DFT results

fcc gold, under 5 GPa | EAM (force field) | mean atomic volume 17.4 A^3/atom; vs observed: Au (Fm-3m) at ambient pressure: volume = 16.96 Å³/atom (diffraction)